Computed values

Crystal, Symmetry, System, Method, Remark, Result, observed
fluorite-type AuIn2, -, "Hf replacing In (Hf_In), 3.12% Hf", OFR2, doubtful, density of states within about 0.4 eV of the Fermi level 0.303 states/eV per atom, -
TaCu2, P6/mmm, "(11-20) surface, 4.2 Å film", PBEsol, -, density of states within about 0.2 eV of the Fermi level 1.161 states/eV per atom, -
Au2Ag3, C2/m, "neutral Au vacancy (V_Au), 30-atom cell, Ag-rich", HSE06, doubtful: it includes the strain energy of another functional's geometry, formation energy 0.7 eV, -
InAuAs2, C2/m, "neutral Au vacancy, 36-atom cell, from the pure elements", r²SCAN, -, formation energy 1.4 eV, -
zinc-blende ZnSe, -, "B substituting for Zn, 1 in 16", PBEsol+D3, -, calculated widest gap near the Fermi level 1.314 eV; calculated gap between filled and empty levels 0.000 eV, undoped ZnSe (F-43m): band gap 2.82 eV
α-RuP4, P21/c, "(010) surface, 7.0 Å film", EV93, -, ionization energy 4.8 eV, -
MoSi7C8, P3m1, -, r²SCAN, -, density of states within about 0.4 eV of the Fermi level 0.113 states/eV per atom, -
Ga6Ge5, R-3c, "neutral Ge antisite on the Ga site (Ge_Ga), 44-atom cell", GAM, -, calculated gap between filled and empty levels 0.000 eV, -
Sc3RhNi2Sn3, P-62m, "(10-10) surface plane, 18.8 Å film", r²SCAN, -, density of states within about 0.2 eV of the Fermi level 0.479 states/eV per atom, -
Ca4O3F2, C2/m, "Cl replacing O (Cl_O) (6-fold site), 1 in 9", mTASK, -, net spin moment of the cell 1 μB; largest spin moment on one atom 0.066 μB, -
SnGeSi3, R-3m, -, PBEsol, doubtful: it relaxed to a cell whose proportions differ from the given one's by over 8%, density of states within about 0.4 eV of the Fermi level 0.091 states/eV per atom, -
Co2PtNi3, Amm2, "(010) surface plane, 6.4 Å film", optPBE-vdW, doubtful: it includes the strain energy of another functional's geometry, surface energy 2.3 J/m², -
MgSc4PtCu2, R-3m, "neutral Cu vacancy, 32-atom cell", r²SCAN-L, -, density of states within about 0.4 eV of the Fermi level 0.826 states/eV per atom, -
SnSi3C2Ge2, P3m1, "neutral Si vacancy (V_Si) (site 6 of 6), 48-atom cell, from the pure elements", PET-OMat-S (machine-learned potential), -, formation energy 1.6 eV, -
CuAl7, P4/mmm, -, LDA, -, density of states within about 0.4 eV of the Fermi level 0.361 states/eV per atom, -
Sc10Sn3Sb3, P-62m, "neutral Sb vacancy (V_Sb), 32-atom cell, from the pure elements", HSE06, doubtful: it includes the strain energy of another functional's geometry, formation energy 4.2 eV, -
Lu3TeSe2H3, R32, -, PBEsol+D3(BJ), -, formation energy -1.4 eV per atom, -
SnGe9, Cm, -, PBEsol, -, lattice constant a 7.054 Å; lattice constant b 20.40 Å; lattice constant c 4.065 Å, -
Sr3BeN2O, P4/mmm, -, HSE06, -, formation energy -1.4 eV per atom, -
In2S3, -, "Br replacing S (Br_S) (site 3 of 3) in a sheet, 1 in 12", r²SCAN, doubtful, work function 4.3 eV, -
Fe4Co3PtNi2, P4mm, "(110) surface, 8.0 Å film", PBEsol, -, work function 5.0 eV, -
VSe5, Cmcm, "sheet, 2 layers", HSE12s, -, spin polarisation near the Fermi level 50.29 %; largest spin moment on one atom 1.564 μB, -
RbAg3Se2, P-3m1, "S replacing Se (S_Se), 1 in 12", PBEsol, -, substitution energy -0.1 eV, -
AuO, P21/c, -, HSE06, -, calculated widest gap near the Fermi level 1.024 eV; calculated gap between filled and empty levels 1.024 eV, -